First-principles data

Task: estimate the HSE06 result for magnesium mercury zinc telluride (Mg$_2$HgZn$_2$Te$_5$) [R3m, No. 160].
Answer: lattice constant a 4.492 Å, lattice constant c 55.20 Å, density 5.257 g/cm³, mean distance to the nearest neighbour 2.730 Å, shortest distance from Hg to its first shell of neighbours 2.804 Å and longest distance from Hg to its first shell of neighbours 2.820 Å

Q: What does rev-vdW-DF2 give for 3R-tungsten(IV) selenide ((0001) biaxial strain, ε = -0.5%)?
A: The lattice constant a is 3.285 Å, the lattice constant c is 19.70 Å, the density is 9.248 g/cm³, the mean distance to the nearest neighbour is 2.535 Å, the shortest distance from Se to its first shell of neighbours is 2.535 Å and the longest distance from Se to its first shell of neighbours is 2.536 Å.
In experiments on unstrained WSe2 (P63/mmc), the density is 9.2 g/cm³.

Q: What does r2SCAN give for C$_2$SiZr [P3m1, No. 156] ((0001) biaxial strain, ε = +2.4%)?
A: The lattice constant a is 3.459 Å, the lattice constant c is 5.274 Å, the density is 4.354 g/cm³, the mean distance to the nearest neighbour is 1.963 Å, the shortest distance from Si to its first shell of neighbours is 1.845 Å and the longest distance from Si to its first shell of neighbours is 2.055 Å.

Task: estimate the HSE06 result for magnesium cadmium telluride (MgCd$_4$Te$_5$) [I$\bar{4}$m2, No. 119] ((001) biaxial strain, ε = -3%).
Answer: lattice constant a 4.491 Å, lattice constant c 33.92 Å, density 5.398 g/cm³, mean distance to the nearest neighbour 2.809 Å, shortest distance from Te to its first shell of neighbours 2.783 Å and longest distance from Te to its first shell of neighbours 2.825 Å

Q: What does PBEsol give for CSi$_5$ [Imm2, No. 44] (under 4.5 GPa)?
A: The lattice constant a is 3.480 Å, the lattice constant b is 10.70 Å, the lattice constant c is 5.030 Å, the density is 2.703 g/cm³, the mean distance to the nearest neighbour is 2.034 Å and the shortest distance from Si to its first shell of neighbours is 1.884 Å.

Q: What does r2SCAN give for intermetallic Pd$_2$Ni$_4$ZnCd$_5$ [I4/mmm, No. 139] (under 1.5 GPa)?
A: The lattice constant a is 4.181 Å, the lattice constant c is 20.25 Å, the density is 10.09 g/cm³, the mean distance to the nearest neighbour is 2.647 Å, the shortest distance from Cd to its first shell of neighbours is 2.563 Å and the longest distance from Cd to its first shell of neighbours is 3.192 Å.

Task: estimate the r2SCAN result for iron aluminum vanadium silicide (Fe$_6$Al$_3$VSi$_2$) [Cmmm, No. 65] (-0.8% uniaxial deformation along [001]).
Answer: lattice constant a 3.952 Å, lattice constant b 11.85 Å, lattice constant c 5.593 Å, density 6.633 g/cm³, mean distance to the nearest neighbour 2.389 Å and shortest distance from Al to its first shell of neighbours 2.440 Å

Q: What does r2SCAN give for BaSi2 [P6/mmm] (+0.5% uniaxial strain along [11-20])?
A: The lattice constant a is 4.110 Å, the lattice constant c is 5.115 Å, the density is 4.274 g/cm³, the mean distance to the nearest neighbour is 2.746 Å, the shortest distance from Si to its first shell of neighbours is 2.378 Å and the longest distance from Si to its first shell of neighbours is 2.379 Å.
In the lab, unstrained BaSi2 (P6/mmm) shows a = 4.39, c = 4.83 Å (diffraction). In the lab, unstrained BaSi2 (orthorhombic BaSi2 type, Pnma) shows a density of 3.54 g/cm³.

Task: estimate the r2SCAN result for intermetallic Pt$_7$Ni$_2$ [P$\bar{3}$1m, No. 162].
Answer: lattice constant a 4.766 Å, lattice constant c 6.660 Å, density 18.80 g/cm³, mean distance to the nearest neighbour 2.663 Å, shortest distance from Pt to its first shell of neighbours 2.660 Å and longest distance from Pt to its first shell of neighbours 2.871 Å

Task: estimate the r2SCAN result for intermetallic Cu$_2$Al$_3$ [P$\bar{3}$m1, No. 164] (+2% uniaxial deformation along [11$\bar{2}$0]).
Answer: lattice constant a 4.099 Å, lattice constant c 4.980 Å, density 4.704 g/cm³, mean distance to the nearest neighbour 2.455 Å, shortest distance from Cu to its first shell of neighbours 2.443 Å and longest distance from Cu to its first shell of neighbours 2.897 Å
Experimentally, unstrained Cu2Al3 (P-3m1) has a = 4.106, c = 5.094 Å (powder).

Task: estimate the r2SCAN result for AsB$_4$P$_2$Sb [P$\bar{4}$m2, No. 115].
Answer: lattice constant a 3.368 Å, lattice constant c 9.605 Å, density 4.600 g/cm³, mean distance to the nearest neighbour 2.035 Å, shortest distance from B to its first shell of neighbours 1.994 Å and longest distance from B to its first shell of neighbours 2.207 Å

Task: estimate the r2SCAN result for lithium indium chloride (Li$_2$InCl$_3$) [P$\bar{4}$m2, No. 115] (under 4 GPa).
Answer: lattice constant a 3.652 Å, lattice constant c 9.198 Å, density 3.183 g/cm³, mean distance to the nearest neighbour 2.430 Å and mean distance from the Cl site to its first shell of neighbours 2.281 Å

Q: What does r2SCAN give for delta-NOTa ((001) biaxial strain, ε = +1.5%)?
A: The lattice constant a is 3.966 Å, the lattice constant c is 10.07 Å, the density is 8.845 g/cm³, the mean distance to the nearest neighbour is 1.951 Å, the shortest distance from N to its first shell of neighbours is 1.930 Å and the longest distance from N to its first shell of neighbours is 2.068 Å.

Task: estimate the HSE06 result for cadmium aluminum bismuth oxide (Cd$_2$AlBiO$_6$) [R3, No. 146].
Answer: lattice constant a 5.431 Å, lattice constant c 13.65 Å, density 7.951 g/cm³ and mean distance to the nearest neighbour 2.001 Å

Task: estimate the HSE06+D3 result for 4H-stannic sulfide [P6$_3$mc, No. 186].
Answer: lattice constant a 3.648 Å, lattice constant c 12.17 Å, density 4.329 g/cm³, mean distance to the nearest neighbour 2.557 Å, shortest distance from S to its first shell of neighbours 2.557 Å and longest distance from S to its first shell of neighbours 2.557 Å
As measured, it has a = 3.645 Å (4H). As measured, SnS2 (P-3m1) has a density of 4.5 g/cm³ (288 to 298 K).

Q: What does PBEsol give for intermetallic Sr$_2$Zn$_2$Al [Immm, No. 71]?
A: The lattice constant a is 4.487 Å, the lattice constant b is 5.721 Å, the lattice constant c is 9.919 Å, the density is 4.343 g/cm³ and the mean distance to the nearest neighbour is 2.900 Å.

Task: estimate the r2SCAN result for cesium bromide (CsBr$_2$) [C2/m, No. 12].
Answer: lattice constant a 6.997 Å, lattice constant b 6.996 Å, lattice constant c 11.62 Å, density 3.581 g/cm³, mean distance to the nearest neighbour 3.017 Å and β of the conventional cell 107.4 °

Q: What does r2SCAN give for InGa3P3As [P3m1]?
A: The lattice constant a is 3.959 Å, the lattice constant c is 13.09 Å, the density is 4.596 g/cm³ and the mean distance to the nearest neighbour is 2.401 Å.

Task: estimate the r2SCAN result for intermetallic RuCoNiAl$_3$ [P4mm, No. 99] ((001) biaxial strain, ε = -1%).
Answer: lattice constant a 2.899 Å, lattice constant c 8.573 Å, density 6.905 g/cm³, mean distance to the nearest neighbour 2.486 Å, shortest distance from Al to its first shell of neighbours 2.452 Å and longest distance from Al to its first shell of neighbours 2.942 Å

Task: estimate the PBEsol result for calcium gold antimonide (CaAuSb) [P6$_3$mc, No. 186].
Answer: lattice constant a 4.650 Å, lattice constant c 7.599 Å, density 8.373 g/cm³ and mean distance to the nearest neighbour 2.865 Å

Q: What does r2SCAN give for beta-dialuminium titanium pentaoxide?
A: The lattice constant a is 3.592 Å, the lattice constant b is 9.347 Å, the lattice constant c is 9.671 Å, the density is 3.720 g/cm³, the mean distance to the nearest neighbour is 1.849 Å and the shortest distance from O to its first shell of neighbours is 1.828 Å.
Experiment gives it a = 3.593, b = 9.431, c = 9.637 Å (orthorhombic pseudobrookite type, powder, 300 K, Cmcm setting, time-of-flight neutron diffraction, on the paper's own axes) and a density of 3.7 g/cm³.

Q: What does r2SCAN give for In6P3AsSb2 [P3m1] (-1.5% uniaxial strain along [1-100])?
A: The lattice constant a is 4.307 Å, the lattice constant c is 21.46 Å, the density is 5.243 g/cm³, the mean distance to the nearest neighbour is 2.608 Å, the shortest distance from In to its first shell of neighbours is 2.550 Å and the longest distance from In to its first shell of neighbours is 2.829 Å.

Q: What does r2SCAN give for FLaO$_3$Te [P$\bar{1}$, No. 2] (+0.5% uniaxial deformation along [100])?
A: The lattice constant a is 4.654 Å, the lattice constant b is 6.936 Å, the lattice constant c is 7.405 Å, the density is 4.701 g/cm³, the mean distance to the nearest neighbour is 2.028 Å and the shortest distance from Te to its first shell of neighbours is 1.847 Å.

Task: estimate the r2SCAN+D3(BJ) result for orthorhombic antimony(III) selenide [Pnma, No. 62].
Answer: lattice constant a 12.02 Å, lattice constant b 3.987 Å, lattice constant c 11.56 Å, density 5.758 g/cm³, mean distance to the nearest neighbour 2.641 Å and mean distance from Sb to its 3 nearest neighbours 2.702 Å
Measurements on it find a = 11.741, b = 3.962, c = 11.585 Å (orthorhombic, 40 K, Pnma setting, powder XRD, on the paper's own axes) and a density of 5.81 g/cm³ (orthorhombic).